DFT results

crystal & space group & system & experiment & theory & remark & result \\
\hline
VWSe2Te2 & P-6m2 & - & - & DFT-LDA & - & DOS near EF (about ±0.2 eV) 0.775 states/eV per atom; highest spin magnetic moment among all atomic sites 0.000 Bohr magnetons; spin polarization P close to the Fermi level 2.42 % \\
TiAuAg2 & I4/mmm & keeping the ScAuAg2 lattice & - & HISS & - & magnetization M 0.46 μB per atom \\
In2Ga2TeSe2S & Cm & - & - & rVV10 & doubtful: the gap is so narrow that the bands may be inverted & directional harmonic mean hole mass ⟨1/mh*⟩⁻¹ 0.258 m_0 \\
CeCuGe & P63/mmc & +1.6% (0001) biaxial strain & unstrained CeCuGe (P63/mmc): ordered moment 1.11 μB (for Ce, 1.5 K, neutron powder diffraction) & HSE06 hybrid DFT & - & DOS near EF (about ±0.2 eV) 0.119 states/eV per atom; spin polarization P close to the Fermi level 41.11 %; highest spin magnetic moment among all atomic sites 1.002 Bohr magnetons; energy relative to the unstrained structure 6.333 meV/atom; average in-plane normal stress (+ tensile, − compressive) 2.837 GPa \\
Li3Hf2ZrSe6 & P-31m & - & - & HSE06 hybrid DFT & - & DOS near EF (about ±0.4 eV) 0.322 states/eV per atom; modulus of rigidity (Hill average) 39.11 GPa; Young's modulus (Voigt–Reuss–Hill average) 95.61 GPa; highest Γ-point phonon frequency of the simulation cell 316.2 cm⁻¹; alloy formation enthalpy from the P-3m1 parent compounds LiZrSe2 and LiHfSe2 -2.047 meV/atom; polycrystalline Poisson's ratio ν (Hill average) 0.222 \\
ZrCoNiSi2 & I-4m2 & +2% uniaxial strain along [001] & - & AM05 & - & magnetization M 0.00 μB per atom \\
stannite Cu2HgGeTe4 & I-42m & - & - & HISS & - & calculated minimum vertical band gap 0.782 eV; directional harmonic mean hole mass ⟨1/mh*⟩⁻¹ 0.154 m_0 \\
CaLa2SiO6 & R-3 & - & - & r2SCAN meta-GGA & - & electron band mass 3.14 m_0 \\
Y2HfNiCu2Al3 & Amm2 & - & - & r2SCAN meta-GGA & - & cell volume per atom 17.8 A^3/atom \\
GaAl4As4Sb & Imm2 & - & - & r2SCAN meta-GGA & - & directional harmonic mean hole mass ⟨1/mh*⟩⁻¹ 0.242 m_0 \\
Mg5Se2Te3 & I-4m2 & - & - & HSE06 hybrid DFT & - & calculated E_gap 3.05 eV \\
Ti4ZrRh & P4/mmm & - & - & TM & - & E_form -0.27 eV/atom \\
YAgSe2 & C2/m & - & - & PET-OMAD-S (machine-learned potential) & - & cell volume per atom 25.0 A^3/atom \\
Ta2W3CN4 & P-6m2 & - & - & PET-OMat-S (machine-learned potential) & - & elastic modulus C44 98.73 GPa; polycrystalline Poisson's ratio ν (Hill average) 0.310; longitudinal wave speed cL in a polycrystal 5.904 km/s; shear sound speed (polycrystalline) 3.099 km/s; elastic Debye temperature θD 468.1 K \\
K2PbSeTe & P21/m & - & - & r2SCAN meta-GGA & - & calculated E_gap 1.36 eV \\
Ga2Al3PBi4 & R3m & - & - & HSE06 hybrid DFT & - & E_form -0.09 eV/atom \\
NiCu2 & C2/m & - & - & vdW-DF3-opt2 & - & cell volume per atom 11.1 A^3/atom \\
SrTiPt2 & Cmmm & - & - & AM05 & - & DOS near EF (about ±0.4 eV) 0.677 states/eV per atom \\
YZrAs2 & R-3m & - & - & TM & - & E_form -1.42 eV/atom \\
Ta3Li2 & I4/mmm & - & - & LDA (VWN) & - & DOS near EF (about ±0.2 eV) 0.773 states/eV per atom \\
Th4N4BrF3 & I4mm & - & - & PET-MAD-S 1.6 (machine-learned potential) & - & lowest q = 0 optical phonon frequency ν_opt (minus sign if imaginary) -103.2 cm⁻¹ \\
Ta2Se & P4/nmm & +2.4% strain along [100], no Poisson relaxation & - & r²SCAN+D3(BJ) & without LO-TO splitting & highest Γ-point phonon frequency 220 cm⁻¹ \\
Sr2AlTaO6 & P4/mmm & - & - & DFT-LDA & - & calculated minimum vertical band gap 1.532 eV \\
VCu3 & Pm-3m & on the lattice of VIr3 & - & GGA-PBEsol & - & lowest q = 0 optical phonon frequency ν_opt (minus sign if imaginary) 132.7 cm⁻¹ \\